Q: What does DFT (PBEsol) give for Nb$_{2}$MoRu (space group No. 225) (remark: without LO-TO splitting)?
A: The top optical phonon is 226 cm⁻¹.

Q: What does HSE06 hybrid DFT give for CoSi$_{2}$ (space group No. 140) (under an applied pressure of 3 GPa) (remark: without LO-TO splitting)?
A: The top optical phonon is 456 cm⁻¹.

Q: What does rVV10 give for CaGe3S4 (space group Pm) (-2.4% biaxial strain in the (010) plane) (remark: without LO-TO splitting)?
A: The top optical phonon is 281 cm⁻¹.

Task: estimate the DFT (PBEsol) result for Cs$_{2}$SrMgBr$_{6}$ (space group No. 225) (remark: without LO-TO splitting).
Answer: top optical phonon 232 cm⁻¹

Q: What does DFT (PBEsol) give for rhombohedral Ba$_{2}$BiSbO$_{6}$ (remark: without LO-TO splitting)?
A: The top optical phonon is 656 cm⁻¹.

Task: estimate the r2SCAN meta-GGA result for V$_{5}$Pb (space group No. 65) (remark: without LO-TO splitting).
Answer: top optical phonon 320 cm⁻¹

Q: What does DFT (PBEsol) give for LaPdSi (space group I41md) (+0.75% uniaxial strain along [110]) (remark: without LO-TO splitting)?
A: The top optical phonon is 323 cm⁻¹.

Task: estimate the SG4 result for Mg$_{2}$Zn$_{4}$S$_{3}$Te$_{3}$ (space group No. 156) (remark: without LO-TO splitting).
Answer: top optical phonon 382 cm⁻¹

Q: What does HSE06 hybrid DFT give for Ta$_{2}$PtPd (space group No. 65) (+1.5% (001) biaxial strain) (remark: without LO-TO splitting)?
A: The top optical phonon is 192 cm⁻¹.

Q: What does EAM (force field) give for Ti$_{3}$Mg$_{2}$ (space group No. 166) (remark: without LO-TO splitting)?
A: The top optical phonon is 319 cm⁻¹.

Q: What does SG4 give for CaBi$_{2}$ZrO$_{6}$ (space group No. 148) (remark: without LO-TO splitting)?
A: The top optical phonon is 650 cm⁻¹.

Q: What does DFT (PBEsol) give for CrB-type YGe (uniaxial strain ε = -3.6% along [100]) (remark: without LO-TO splitting)?
A: The top optical phonon is 216 cm⁻¹.

Task: estimate the r2SCAN meta-GGA result for Sr$_{2}$Cr$_{3}$As$_{2}$O$_{2}$ (space group No. 119) (-3% (001) biaxial strain) (remark: without LO-TO splitting).
Answer: top optical phonon 588 cm⁻¹

Q: What does r2SCAN+D3(BJ) give for TiSnPtSe$_{6}$ (space group No. 156) (+2.4% (0001) biaxial strain) (remark: without LO-TO splitting)?
A: The top optical phonon is 262 cm⁻¹.

Q: What does PET-OMat-S (machine-learned potential) give for BeZn3SeTe3 (space group Pmm2) (remark: without LO-TO splitting)?
A: The top optical phonon is 444 cm⁻¹.

Q: What does HISS give for CaIn$_{2}$SnO$_{6}$ (space group No. 146) (remark: without LO-TO splitting)?
A: The top optical phonon is 661 cm⁻¹.

Q: What does DFT (PBEsol) give for AgSnF$_{6}$ (space group No. 2) ((001) biaxial strain, ε$_{∥}$ = +3%, ε$_{⊥}$ = 0) (remark: without LO-TO splitting)?
A: The top optical phonon is 578 cm⁻¹.

Q: What does r2SCAN+D3(BJ) give for spinel CdGa2O4 (space group Fd-3m) (remark: without LO-TO splitting)?
A: The top optical phonon is 728 cm⁻¹.

Q: What does r2SCAN meta-GGA give for Li$_{3}$InAl$_{2}$S$_{6}$ (space group No. 82) (in the Li$_{3}$InAl$_{2}$Se$_{6}$ lattice) (remark: without LO-TO splitting)?
A: The top optical phonon is 442 cm⁻¹.

Q: What does r2SCAN meta-GGA give for Ba2TlSbO6 (space group I4/m) (at 8 GPa) (remark: without LO-TO splitting)?
A: The top optical phonon is 766 cm⁻¹.

Q: What does DFT (PBEsol) give for HfZrCu$_{4}$ (space group No. 216) (remark: without LO-TO splitting)?
A: The top optical phonon is 296 cm⁻¹.

Q: What does PBE0 give for Mg2ZnCdTi2O8 (space group #44) (remark: without LO-TO splitting)?
A: The top optical phonon is 744 cm⁻¹.

Task: estimate the PET-OMat-S (machine-learned potential) result for MnCr7 (space group I4/mmm) (remark: without LO-TO splitting).
Answer: top optical phonon 321 cm⁻¹

Task: estimate the HSE06 hybrid DFT result for RbIO$_{3}$ (space group No. 31) (in the CsIO$_{3}$ lattice) (remark: without LO-TO splitting).
Answer: top optical phonon 829 cm⁻¹

Q: What does DFT-LDA give for RbTaF3 (space group Pm-3m) (-2.25% biaxial strain in the (001) plane) (remark: without LO-TO splitting)?
A: The top optical phonon is 559 cm⁻¹.

Q: What does r2SCAN meta-GGA give for B3 AlAs (under +1.5% shear between [001] and [110]) (remark: without LO-TO splitting)?
A: The top optical phonon is 360 cm⁻¹.
Experiment gives unstrained AlAs (zinc blende, F-43m) a highest zone-centre phonon of 363 cm⁻¹ (Raman).

Q: What does rVV10 give for PH4Br (space group P4/nmm) (+4.5% shear strain between [100] and [001]) (remark: without LO-TO splitting)?
A: The top optical phonon is 2384 cm⁻¹.

Task: estimate the HISS result for ZrRh$_{2}$Ga (space group No. 139) (remark: without LO-TO splitting).
Answer: top optical phonon 234 cm⁻¹

Task: estimate the r2SCAN meta-GGA result for B$_{2}$PSb (space group No. 115) (in the B$_{2}$PAs lattice) (remark: without LO-TO splitting).
Answer: top optical phonon 818 cm⁻¹

Q: What does DFT (PBEsol) give for Sc$_{3}$TiN$_{4}$ (space group No. 65) (remark: without LO-TO splitting)?
A: The top optical phonon is 663 cm⁻¹.

Q: What does r2SCAN meta-GGA give for Ag$_{2}$HgGeS$_{2}$TeSe (space group No. 1) (remark: without LO-TO splitting)?
A: The top optical phonon is 361 cm⁻¹.

Task: estimate the MACE-MPA-0 (machine-learned potential) result for Zr$_{4}$CdGa (space group No. 97) (uniaxial strain ε = -1% along [110]) (remark: without LO-TO splitting).
Answer: top optical phonon 178 cm⁻¹